First-principles data

PBE0@PBE gives ordered Hf₀.₅Zr₀.₅O₂ (Cmmm) a calculated bandgap energy of 6.43 eV.
PBE0 predicts that SrZrPd₂Bi₂ (R3m) has a calculated bandgap energy of 0.85 eV.
HSE06@PBE gives ordered Na₀.₅Li₀.₅S (P3m1) (+0.5% biaxial strain in the (0001) plane) a calculated bandgap energy of 2.29 eV.
PBE0 gives ordered Sn₀.₂₅Ge₀.₇₅Te (Cm) a calculated bandgap energy of 1.33 eV.
PBE0@PBE gives ordered Sn₀.₅Ge₀.₅O (P4/nmm) (+1% uniaxial strain along [110]) a calculated bandgap energy of 2.23 eV.
HSE06@PBE predicts that ordered AlSe₀.₆₂₅S₀.₃₇₅ (Pm) (+1.6% biaxial strain in the (001) plane) has a calculated bandgap energy of 1.77 eV.
DFT (LDA) gives Ta₃Cr₃C₄ (P3m1) a calculated bandgap energy of 0.00 eV.
Experiment gives unstrained AlPO4 (phase not stated) an optical gap of 8.1 eV. GLLB-SC predicts that berlinite (AlPO₄) (+3% uniaxial strain along [11-20]) has a calculated bandgap energy of 9.76 eV.
Measurements on Zr0.5Ti0.5O2 (alloy, Pbcn) find a band gap of 3.65 eV (diffuse reflectance at room temperature). GW (G₀W₀@LDA) gives ordered Zr₀.₅Ti₀.₅O₂ (P4̄m2) a calculated bandgap energy of 4.00 eV.
DFT-PBE predicts that In₄Ga₃PAs₆ (R3m) has a calculated bandgap energy of 0.00 eV.
GW (G₀W₀@PBEsol) predicts that WMoS₃Se (P3m1) has a calculated bandgap energy of 1.11 eV.
DFT (LDA) gives MnNiAl (P63/mmc) (+1% uniaxial strain along [1-100]) a calculated bandgap energy of 0.00 eV.
DFT-PBE predicts that Sr₂CeWS₆ (P4/mmm) has a calculated bandgap energy of 0.00 eV.
When In0.25Ga0.75N (alloy, wurtzite, P63mc) is measured, the band gap is 2.71 eV (film, spectroscopic ellipsometry). mBJ gives ordered In₀.₂₅Ga₀.₇₅N (P3m1) (-3% uniaxial strain along [0001], other dimensions held) a calculated bandgap energy of 2.02 eV.
GLLB-SC predicts that ScGe₂NbO₆ (Amm2) (-3% biaxial strain in the (001) plane, other dimensions held) has a calculated bandgap energy of 4.56 eV.
Measurements on PbS0.5Se0.5 (alloy, Fm-3m) find a band gap of 0.33 eV (300 K). DFT-PBE gives ordered PbS₀.₅Se₀.₅ (P4/mmm) a calculated bandgap energy of 0.36 eV.
DFT-PBEsol gives La₂MnSb₄ (P4̄m2) (+3.6% shear strain between [100] and [001]) a calculated bandgap energy of 0.00 eV.
DFT-PBE predicts that Cd₆S₅Se (P3m1) has a calculated bandgap energy of 0.80 eV.
DFT-PBEsol predicts that HfSnO4 (Pmma) has a calculated bandgap energy of 2.89 eV.
PBE0 gives CsRbSbTlCl₆ (F4̄3m) a calculated bandgap energy of 2.48 eV.
GW (G₀W₀@PBE) predicts that NaBr₂F (P4/mmm) has a calculated bandgap energy of 2.53 eV.
Measurements on GaAlO3 (alloy, R-3c) find a band gap of 6.45 eV (film, XPS energy-loss onset). HSE06@PBE gives beta-GaAlO₃ (C2/m) (+2.4% biaxial strain in the (010) plane) a calculated bandgap energy of 4.53 eV.
rev-vdW-DF2 predicts that ordered CuS₀.₅Se₀.₅ (P3m1) (-1% uniaxial strain along [11-20]) has a calculated bandgap energy of 0.00 eV.
DFT-PBE predicts that a nanosheet of Mo₂NbS₅Se has a calculated bandgap energy of 0.00 eV.
r²SCAN+D3(BJ) predicts that B₂PAs (Pm) has a calculated bandgap energy of 1.27 eV.
In the lab, AgCl (Fm-3m) shows a band gap of 3.25 eV. PW91 gives B1 AgCl a calculated bandgap energy of 0.89 eV.
DFT-HSE06 gives ScAgO₃ (P6₃cm) a calculated bandgap energy of 0.42 eV.
DFT-PBE gives Cd₂Zn₂S₃Se (P3m1) (on the lattice of Mg2Zn2S3Se) a calculated bandgap energy of 1.27 eV.
As measured, RuS2 (laurite, Pa-3) at ambient pressure has a band gap of 1.4 eV (approximate value). B3LYP gives laurite (RuS₂) (at 3 GPa) a calculated bandgap energy of 2.19 eV.
DFT-HSE06 gives Sc₈AlInN₁₀ (P1̄) a calculated bandgap energy of 1.56 eV.
GW (G₀W₀@PBE) predicts that SnGeO4 (Pmn21) has a calculated bandgap energy of 2.63 eV.
PBE0@PBE predicts that ordered In₀.₅Al₀.₅Se (Cm) (-1% uniaxial strain along [100]) has a calculated bandgap energy of 2.53 eV.